## (0001) trigonal CsSbTeO6 surface in P312
r2SCAN results
ionization potential (IP): 5.37 eV

## (0 1 1) monoclinic CuCrAs2S6 surface in C2
r2SCAN+rVV10 results
remark: perhaps lowered by a distortion
surface energy: 0.30 J/m²

## triclinic InGa7O12 in P-1
HSE06 results
calculated Eg (with SOC): 3.94 eV

## (1 0 2) tetragonal YCuSb2 surface in P4/nmm
r2SCAN results
work function φ: 4.14 eV

## (1 1 0) ZnTe surface
HSE06, as a correction to r2SCAN+rVV10 results
ionisation potential at the HSE06 level: 5.63 eV
E_vac − EC (HSE06): 3.31 eV
lab value: ionisation energy = 5.76 eV ((110) face); ZnTe (F-43m): electron affinity = 3.5 eV (300 K)

## Mg2TeO5 in Cmcm
r2SCAN results
EST (hole): 0.726 eV
self-trapped hole (STH) level above Ev: 2.22 eV

## La4NiO8 in Cmmm, (021) surface, no spin
r2SCAN+U+rVV10 results
ionization potential (IP): 3.92 eV

## (1 0 0) orthorhombic InAl4Sb5 surface in Imm2
the study of adsorption in HSE06+D4 (starting from r2SCAN+rVV10's structures) results
E_ads(H) from HSE06+D4: 0.49 eV

## orthorhombic Mg3Sn2O7 in Cmc2_1
a hybrid's calculation of manganese's light (HSE06 ΔSCF on r2SCAN+U's structure, scaled to measurement) results
emission energy Eem of Mn²⁺: 1.881 eV

## cubic Rb3SbSe3 in P2_13
r2SCAN+rVV10 results
modulus of rigidity: 8 GPa
elastic modulus: 20 GPa

## (1 3 0) orthorhombic Hf4NiN2 surface in Cmcm
PET-MAD, on structures that it relaxed and DFT didn't results
remark: on (130), with the saddle 1.99 eV below the gas
Ea(N2(g) dissociative adsorption, MLIP//MLIP): 0.00 eV

## monoclinic Ta2CoSi2 in C2/m
r2SCAN results
largest atomic magnetic moment: 0.61 μB
μ_0M_s: 0.00 T
Fermi-level spin polarization magnitude: 0.00 %
E(lowest non-FM order) − E(FM): -20 meV per magnetic atom

## GdPdAl in Pnma, (100) surface
r2SCAN results
surface energy: 1.38 J/m²

## tetragonal CaTa2Ru3 in P4/mmm
r2SCAN results
atomic volume: 17.2 Å³ per atom

## InAlO3 in P63/mmc
evGW0 from r2SCAN results
evGW0 direct band gap: 5.44 eV

## PrIrGe in Pnma
r2SCAN results
bulk elastic modulus: 118 GPa

## (1 -1 0) triclinic LiGeSbTe3 surface in P1
r2SCAN+rVV10 results
surface energy: 0.37 J/m²

## DyPdAuSi2 in I-4m2
r2SCAN results
modulus of rigidity: 58 GPa
elastic modulus: 153 GPa

## tetragonal YZr2Sn in P4/mmm
r2SCAN results
modulus of rigidity: 39 GPa
elastic modulus: 100 GPa

## triclinic WZn15Sn16As24N8 in P1
r2SCAN results
atomic volume: 21.8 Å³ per atom

## cubic In7AlSb8 in F-43m
a search for surface states (r2SCAN+rVV10) results
remark: a narrow gap among heavy atoms, without spin-orbit coupling
calculated extension of empty surface states into the gap from the conduction band edge: 0.00 eV
calculated extent of occupied surface states into the band gap: 0.00 eV
calculated total extent of surface states into the band gap: 0.00 eV

## trigonal PtAgBi2 in P-3m1
r2SCAN+rVV10 results
modulus of rigidity: 24 GPa
elastic modulus: 66 GPa

## trigonal Bi4GeSe7 in P-3m1, Fe interstitial
the study of a defect (r2SCAN+rVV10, against HSE06's band edges) results
ΔHf of the defect at EF = E_VBM + Eg/2 in its most favorable growth limit: 0.62 eV
energy to form the interstitial from its elemental reservoir at a mid-gap Fermi level: 0.34 eV

## (1 1 -1) monoclinic NiPdSn2 surface in P2_1/m
r2SCAN results
energy of fluorine adsorption with the regularized-restored SCAN (r²SCAN) functional: -0.685 eV